{"compound": "trigonal sodium indium bromide NaInBr₄", "space_group": "P3m1", "system": "-1% uniaxial strain along [11-20]", "method": "HSE06", "calculated minimum direct band gap [eV]": 0.458}
{"compound": "monoclinic HfSi₂N₄", "space_group": "Cc", "system": "at 4 GPa", "method": "GLLB-SC", "calculated minimum direct band gap [eV]": 3.971}
{"compound": "MoTe4Br", "space_group": "P-1", "system": "at 1 GPa", "method": "PBE0@PBE", "calculated minimum direct band gap [eV]": 1.794}
{"compound": "CuAu-ordered Ga2SbAs", "space_group": "P-4m2", "method": "PBE0", "calculated minimum direct band gap [eV]": 1.307, "experimental value": "GaAs0.5Sb0.5 (alloy, F-43m): band gap 0.81 eV"}
{"compound": "chalcopyrite cadmium germanium phosphide", "system": "-0.75% uniaxial strain along [100]", "method": "HSE06@PBE", "calculated minimum direct band gap [eV]": 1.580, "experimental value": "unstrained CdGeP2 (I-42d): band gap 1.8 eV"}
{"compound": "monoclinic silver tantalum niobium oxide Ag₂TaNbO₆", "space_group": "C2", "method": "PBE", "calculated minimum direct band gap [eV]": 1.545}
{"compound": "monoclinic ordered Zr₀.₅Ti₀.₅S₂", "space_group": "P2₁/m", "method": "HSE06", "calculated minimum direct band gap [eV]": 1.333}
{"compound": "trigonal indium gallium aluminum nitride In₂GaAlN₄", "space_group": "P3m1", "system": "at 3 GPa", "method": "SCAN", "calculated minimum direct band gap [eV]": 0.902}
{"compound": "trigonal B₂CSe", "space_group": "P3m1", "system": "on the lattice of B2CS", "method": "rev-vdW-DF2", "remark": "doubtful: the gap is so narrow that the bands may be crossed or inverted", "calculated minimum direct band gap [eV]": 2.868}
{"compound": "YInO3", "space_group": "R3c", "method": "HSE06", "calculated minimum direct band gap [eV]": 4.253}
{"compound": "orthorhombic Si₂CN₄", "space_group": "Aea2", "system": "-1.2% biaxial strain in the (001) plane", "method": "PBEsol", "calculated minimum direct band gap [eV]": 4.332}
{"compound": "monoclinic HfSSe", "space_group": "P2/m", "method": "GW (G0W0@LDA)", "calculated minimum direct band gap [eV]": 1.168}
{"compound": "rock-salt barium selenide", "system": "at 1 GPa", "method": "PBE", "calculated minimum direct band gap [eV]": 2.076, "experimental value": "BaSe (NaCl type, Fm-3m) at ambient pressure: smallest direct gap 3.66 eV (single crystal, 2 K, direct gap at X point)"}
{"compound": "ferroelectric LiNbO3", "space_group": "R3c", "system": "started as R3c", "method": "PBEsol", "calculated minimum direct band gap [eV]": 3.485, "experimental value": "smallest direct gap 4.12 eV (optical absorption)"}
{"compound": "tetragonal Li₄AsH", "space_group": "I4₁/a", "system": "-2.25% uniaxial strain along [001]", "method": "PW91", "calculated minimum direct band gap [eV]": 1.464}
{"compound": "CdSiO3", "space_group": "C2/m", "system": "-1.5% biaxial strain in the (100) plane", "method": "HSE06@PBE", "calculated minimum direct band gap [eV]": 3.812, "experimental value": "unstrained CdSiO3 (P21/c): band gap 5.1 eV (powder, 10 K, synchrotron UV-VUV luminescence excitation edge)"}